DFT results

CsCl-type thallous bromide (Pm3̄m) / r2SCAN+rVV10 / conduction-band density of states effective mass: 0.44 m_e / lightest principal electron mass: 0.22 m_e / maximum directional electron effective mass: 0.22 m_e / CB to CB+1 separation ΔE at the CBM k-point: 4.01 eV / m*_DOS,h: 0.84 m_e / minimum eigenvalue of the hole effective-mass tensor: 0.42 m_e; vs lab value: electron mass = 0.525 m_e (CsCl structure, polaron mass, R point), hole mass = 0.7 m_e (cubic, polaron)
RbAgF₆ (R3̄), temperature: 300 / Boltzmann equation in PET-MAD, on a structure that the potential relaxed and DFT didn't / wave-like tunneling fraction of κL at 300 K from the Boltzmann transport equation with a machine learning potential: 25 % / MLIP-BTE ratio of four-phonon to total scattering for heat-conducting modes at T = 300 K: 31 % / phonon mean free path at 50% cumulative lattice thermal conductivity at 300 K (BTE, machine-learning potential): 3.7 nm
LiBiS2 (P-3m1) / r2SCAN+D4 / volume: 21.3 A^3/atom
Li₂CeP₂ (P3̄m1) / r2SCAN+rVV10 / volume: 19.7 A^3/atom
TiNbO3N (P-1) / r2SCAN, of the electrons alone, at long wavelengths / refractive index n: 2.854 / double refraction: 0.252
Ba₂MgBr₆ (P6̄2m) / r2SCAN+rVV10 / ρ_calc: 4.88 g cm⁻³ / atomization energy per atom: 3.83 eV atom⁻¹
LaCl₉ (P3) / r2SCAN+rVV10 / ρ_calc: 2.54 g cm⁻³ / atomization energy per atom: 2.80 eV atom⁻¹
TlAsS₂ (Cc) / HSE06 hybrid DFT / computed bandgap energy: 1.90 eV; vs lab value: TlAsS2 (lorandite, P21/c): band gap = 2.25 eV (single crystal, polarized optical spectroscopy)
BaSn₄Te₅ (I4/m), temperature: 300 / PET-OMAD, anharmonic (SCPH), static frequency at 300 K (on a structure that the potential relaxed and DFT didn't) / static SCPH frequency of the lowest zone-center optical mode at 300 K using an MLIP: 20 cm-1
Y₃O₄Br (R3̄m) / r2SCAN meta-GGA / magnetic moment per atom: 0.00 μ_B/atom
jimboite (manganese orthoborate) / r2SCAN+U / ρ_calc: 4.06 g cm⁻³ / energy relative to competing phases: -13 meV atom⁻¹; vs lab value: density = 3.98 g/cm³ (jimboite)
GaSnBr₃ (R3̄) / HSE06 hybrid DFT / computed bandgap energy: 2.41 eV
BaMg₃Rh₂ (P4/nmm) / r2SCAN meta-GGA / largest site-resolved magnetic moment: 0.05 μ_B / μ_0M_s: 0.02 T / modulus of the electron spin polarization P(EF): 7 %
ordered Ba₀.₅Sr₁.₅Pt (P3̄m1) / r2SCAN meta-GGA / ΔHf: -0.68 eV atom⁻¹
InCrBr₃ (C2/c) / r2SCAN+rVV10 / electron effective mass: 3.31 m_e
magnesium wolframate (Cmcm) / r2SCAN meta-GGA / computed bandgap energy: 5.21 eV; vs lab value: MgWO4 (P2/c): optical gap = 4.17 eV (at an unstated temperature, by ultraviolet–visible spectroscopy, on a sample made by solid-state reaction)
RbSb(PF₆)F₃ (R3m) / r2SCAN meta-GGA / computed bandgap energy: 6.45 eV
AgCa₂YS₄ (I4/mmm) / HSE06 hybrid DFT / computed bandgap energy: 1.84 eV
ZnThN₂ (P6₃/mmc), temperature: 300 / Boltzmann equation in PET-MAD, on a structure that the potential relaxed and DFT didn't / isotropic average of the lattice thermal conductivity κl at 300 K from MLP-based BTE calculations: 13.59 W/(m K) / BTE-calculated κ_latt in the direction of easiest heat flow at 300 K (ML interatomic potential): 13.98 W/(m K) / Boltzmann-transport lattice thermal conductivity κl along the poorest-conducting direction at 300 K from a machine-learned force field: 12.81 W/(m K) / lattice thermal conductivity anisotropy ratio κ_max/κ_min at 300 K (BTE, machine-learned potential): 1.09 / directionally averaged lattice thermal conductivity κL of the isotopically pure crystal at 300 K from the phonon BTE with an ML potential: 13.77 W/(m K) / average phonon linewidth-to-frequency ratio at 300 K from the Boltzmann transport equation with a machine-learned interatomic potential: 1.9 %
CdSiSe₂S (P4₂/mnm) / an independent-particle absorption spectrum (r2SCAN, shifted to HSE06's gap) / Δn at 589 nm: 0.089 / index of refraction at 589 nm: 2.35 / computed absorption onset offset E_onset − Eg: 0.34 eV
Sc₃S₄ (Pm3̄m) / r2SCAN+rVV10 / volume: 19.4 A^3/atom
La₂PdThO₆ (I4/mcm), temperature: 300 / Boltzmann equation in PET-MAD, on a structure that the potential relaxed and DFT didn't / wave-like tunneling fraction of κL at 300 K from the Boltzmann transport equation with a machine learning potential: 6 % / MLIP-BTE ratio of four-phonon to total scattering for heat-conducting modes at T = 300 K: 8 % / phonon mean free path at 50% cumulative lattice thermal conductivity at 300 K (BTE, machine-learning potential): 26.3 nm
lead indium tantalate (R3) / HSE06 hybrid DFT / volume: 13.9 A^3/atom
Pd3TlInS2 (R-3m) / r2SCAN meta-GGA / ΔHf: -0.48 eV atom⁻¹